Ca3ZrTi2O9 in #123; rigid-ion Morse (force field); compression modulus 179 GPa
Y4Pd4AlBi in P4/m; PW91; compression modulus 85 GPa
Ti2Hf2VN5 in #107; PET-OMat-S (machine-learned potential); compression modulus 254 GPa
AuPO2 in #166; MACE-MPA-0 (machine-learned potential); compression modulus 95 GPa
BaCaTi2O6 in #225, constrained to the BaSrTi2O6 lattice; MACE-MPA-0+D3(BJ) (machine-learned potential); compression modulus 172 GPa
MgZnAsI in P3m1; PET-MAD-S 1.6+D3(BJ) (machine-learned potential); compression modulus 29 GPa
zinc-blende MgSe in F-43m; DFT-PBEsol; compression modulus 48 GPa; vs lab value: MgSe (Fm-3m): bulk modulus 62.8 GPa (powder, energy-dispersive X-ray diffraction under pressure)
Cr2MoN3 in P-3m1; SevenNet-0 (machine-learned potential); compression modulus 313 GPa
Na2ThF6 in #189; DFT-PBEsol; compression modulus 55 GPa
HgMgSeTe in #160; DFT (LDA); compression modulus 44 GPa
B2 TiRu; DFT-PBEsol; compression modulus 234 GPa
SrMgSe2 in R-3m; PET-OMat-S+D3(BJ) (machine-learned potential); compression modulus 54 GPa
Sn2GeSi2 in R3m; PET-MAD-S 1.6 (machine-learned potential); compression modulus 59 GPa
HgZn2S2Se in #156; PET-OMat-S (machine-learned potential); compression modulus 57 GPa
hcp Pd in #194; DFT-PBE; compression modulus 168 GPa; vs lab value: Pd (Fm-3m): bulk modulus 180.8 GPa (300 K)
wurtzite BeSe in P63mc; PBEsol+D3; compression modulus 82 GPa; vs lab value: BeSe (zincblende, F-43m): bulk modulus 92 GPa